Simulation summary

| Formula | Symmetry | Case | Method | Remark | Result | experiment |
|---|---|---|---|---|---|---|
| K2CaCdSb2 | P-4m2, #115 | - | PET-OMat-S (machine-learned potential) | - | bulk elastic modulus 20 GPa | - |
| AgCuHgSnS4 | I-4, #82 | - | MS1 | doubtful: it includes the strain energy of another functional's geometry | formation enthalpy -0.2 eV/atom | - |
| RbBrF2 | P63/mmc, #194 | sheared by +1.5% between the [0001] and [1-100] axes | DFT (PBEsol) | - | calculated Eg (direct) 2.849 eV | - |
| BaLa3Pd | Pm-3m | on the lattice of BaSr3Pd | SCAN+rVV10 | - | calculated E_gap 0.0 eV | - |
| zinc-blende InN | - | +2.4% [111] uniaxial strain, lateral dimensions fixed | PBEsol0 | - | calculated Eg (direct) 0.891 eV | unstrained InN (zincblende, F-43m): band gap = 0.61 eV (direct) |
| HgZnCdSe3 | Cc, #9 | ε_[010] = -1%, uniaxial | r2SCAN meta-GGA | without LO-TO splitting | maximum zone-center phonon frequency (no LO-TO splitting) 209 cm⁻¹ | - |
| Si4GeSn3 | Cmm2, #35 | - | DFT-LDA | - | formation enthalpy 0.1 eV/atom | - |
| PdSn | P63/mmc, #194 | - | DFT (PBEsol) | - | atomic volume 20 Å3/atom | PdSn (Pnma): volume = 18.74 Å³/atom (diffraction) |
| InGeTe2 | R-3m, #166 | ε_biax = -1.5% in the (0001) plane | DFT (PBEsol) | doubtful | total energy per atom referenced to zero strain 2.311 meV atom⁻¹ | - |
| Ta2Nb2Co4SiGe3 | I-42m | - | WC | - | average electron effective mass 0.26 m_e | - |
| Ba2AlTaO6 | Fm-3m, #225 | - | HSE06 hybrid DFT | doubtful | mh* (harmonic average over directions) 1.184 m_e | - |
| TaWSe3S | Pm | +1.5% biaxial strain in the (001) plane, other dimensions held | r2SCAN+D3(BJ) | without LO-TO splitting | maximum zone-center phonon frequency (no LO-TO splitting) 360 cm⁻¹ | - |